Computed values

Calculations on Bi2 Ni1 S6 Si1 (Pnma, No. 62) with r2SCAN+rVV10 yield an E_form of -0.47 eV per atom.
With DFT (PBEsol), we obtain for a (101)-oriented surface of Mo7 Re1 Si16 (P4/mmm, No. 123) a surface energy γ of 2.45 J/m^2.
With r2SCAN+rVV10, we obtain for Na₆P₄O₁₀·4H₂O (P-1, No. 2) a G of 22 GPa and a modulus of elasticity in tension of 56 GPa.
Calculations on Al1 As3 Cd1 Ge1 (P-4, No. 81) with r2SCAN+rVV10 yield a density ρ of 5.01 g/cm³, a decomposition energy ΔE_d (compound minus competing phases) of 10 meV atom⁻¹ and a cohesive energy E_c of 3.33 eV per atom.
With DFT (r2SCAN), we obtain for Ge1 Mn3 Si2 Ti3 (Pnma, No. 62) a maximum atomic magnetic moment μ_max of 3.07 μ_B, a magnetization of 0.00 T, an absolute spin polarisation at the Fermi level of 0.00 % and an energy gain of the FM state over the most stable alternative spin configuration of -74 meV per magnetic atom.
With r2SCAN+rVV10, we obtain for a (011)-oriented surface of Br4 Na1 Tl1 (P2₁/c, No. 14) a surface energy γ of 0.13 J/m^2.
Calculations on TiVFe2Ru4 (P4/mmm) with DFT (r2SCAN) yield a maximum atomic magnetic moment μ_max of 3.38 μ_B, a magnetization of 0.98 T, an absolute spin polarisation at the Fermi level of 66 % and an energy gain of the FM state over the most stable alternative spin configuration of 98 meV per magnetic atom.
Calculations on Br6 Po1 Ru1 (P1, No. 1) with r2SCAN+rVV10 yield a density ρ of 5.11 g/cm³, a decomposition energy ΔE_d (compound minus competing phases) of 40 meV atom⁻¹ and a cohesive energy E_c of 2.67 eV per atom.
Calculations on spinel MgSc2Se4 (Fd-3m) with DFT (r2SCAN) yield a G of 24 GPa and a modulus of elasticity in tension of 63 GPa.
Calculations on ordered Mg₀.₅Zn₀.₅S (I-42d, No. 122) with r2SCANh yield a calculated E_g of 4.02 eV.
Calculations on Ba5 Sb2 Te4 (R-3m, No. 166) with optB86b-vdW yield an E_form of -1.53 eV per atom.
With DFT (r2SCAN), we obtain for Ag1 O1 Pt3 (Pmmm, No. 47) a V/N of 14.7 A^3/atom.
With r2SCAN0, we obtain for Na₂BeCl₄ (sodium tetrachloroberyllate) (Pnma, No. 62) a V/N of 23.1 A^3/atom.
Calculations on B2 Be3 Si1 (P3₁, No. 144) (element: B, hole: whole) with r2SCAN, with a whole hole yield a first inflection point of the B K-edge with a full core hole of 189.9 eV, an energy of the first absorption maximum at the boron K edge in the full-core-hole (FCH) approximation of 195.9 eV, a X-ray absorption cross section at the first maximum of the boron K edge in the full-core-hole approximation of 2.979 Mb and a B K-edge XAS energy at maximum intensity, E_max (FCH) of 195.9 eV.
Calculations on ordered PbZr₀.₂₅Ti₀.₇₅O₃ (I4mm, No. 107) with r2SCAN+rVV10 yield a G of 54 GPa and a modulus of elasticity in tension of 138 GPa.
With DFT (r2SCAN), we obtain for La2 O5 Sr1 Zn1 (P4/mmm, No. 123) a V/N of 16.0 A^3/atom.
With DFT (r2SCAN), we obtain for a (111)-oriented surface of Cs₂SiF₆ (cesium hexafluorosilicate) (Fm-3m, No. 225) an ionization potential (IP) of 7.80 eV.
Calculations on In2 N3 Y1 (R3m, No. 160) with DFT (r2SCAN) yield a calculated min. direct gap of 0.92 eV.
With DFT (r2SCAN), we obtain for Br2 Cd1 Cl3 (P1, No. 1) an electronic contribution to the dielectric constant from r2SCAN of 3.87.
Calculations on Cr1 In1 S5 Zn2 (P3m1, No. 156) with r2SCAN+rVV10 yield a magnetic moment per atom of 0.00 μB/atom.
Calculations on the (0001) surface of VTe2 (P-3m1) with r2SCAN+rVV10 yield an electron work function of 5.21 eV. When VTe2 (P-3m1) is measured, the work function is 4.7 eV (film, 1 layer, (001) face, 300 K, synchrotron photoemission).
Calculations on Zn4B6O13 (I-43m) with hybrid DFT (HSE06) yield an E_form of -2.24 eV per atom.
With r2SCAN+rVV10, we obtain for N4 P2 S1 Si1 (Pca2₁, No. 29) a magnetic moment per atom of 0.00 μB/atom.
Calculations on SrPbYTaO6 (P42/n) with DFT (r2SCAN) yield an E_form of -3.02 eV per atom.